Computed values

At the r²SCAN level, CeTh7O16 in Fm-3m shows a theoretical energy band gap of 2.28 eV.

At the r²SCAN+rVV10 level, YZrGe2 in Pmn21 shows a B0 of 107 GPa.

At the r²SCAN+rVV10 level, the (51-1) surface plane of Ca3Mn2(CN2)5 in No. 12 (against: CdTe) shows an ionisation potential from a semi-local functional of 4.15 eV and an electron affinity Eea calculated with a semilocal XC functional of 1.45 eV.

According to r²SCAN, the (011) surface plane of ScTi5N3 in No. 31 has a specific surface energy of 2.30 J/m².

According to RPBE, the (001) surface plane of MgCuGaSn3As6 in No. 4 has a H adsorption energy (RPBE) of 0.03 eV.

According to r²SCAN, the (011) surface plane of Lu12Zr11PO41N in No. 8 has a specific surface energy of 1.17 J/m².

According to r²SCAN, orthorhombic perovskite lanthanum scandium oxide has a volume of 13.3 Å³ per atom. In experiments on it, the volume is 13.31 Å³/atom (diffraction).

At the PBEsol level, Li2CuAl in No. 47 shows a calculated density of 3.19 g/cc, a signed distance to the hull of all other phases (positive above) of 52 meV/atom and a density of states at the Fermi level of 0.35 per eV per atom.

According to HSE06, Y2AlIrW2O12 in P21 has a theoretical Eg (direct) of 2.51 eV.

According to r²SCAN+rVV10, RbNbTeO6 in No. 74 has a magnetization M of 0.00 μ_B/atom.

According to the study of a defect (r²SCAN+rVV10, against HSE06's band edges), Ag vacancy in Ag2GeS3 in Cc has a defect formation enthalpy at mid-gap EF under the growth conditions most favourable to the defect of 0.26 eV.

At the r²SCAN level, PaGeTe in No. 139 (remark: the magnetic order is undecided) shows a maximum atomic magnetic moment μ_max of 0.46 μB, a net magnetization of 0.00 T, an abs(P(EF)) of 0.00 % and an E(lowest non-FM order) − E(FM) of -3 meV per magnetic atom.

At the r²SCAN level, half-Heusler TiPtSn shows an E_f of -0.94 eV atom⁻¹.

At the r²SCAN level, La3SmNi4 in No. 6 (remark: 4f levels left out) shows a theoretical energy band gap of 0.00 eV.

According to r²SCAN+rVV10, Sc2TeSe2 in No. 70 has a calculated density of 4.81 g/cc, a signed distance to the hull of all other phases (positive above) of 16 meV/atom and a cohesive energy of 5.05 eV atom⁻¹.

According to HSE06, WHg7As7P6 in No. 146 has a theoretical Eg (direct) of 0.53 eV.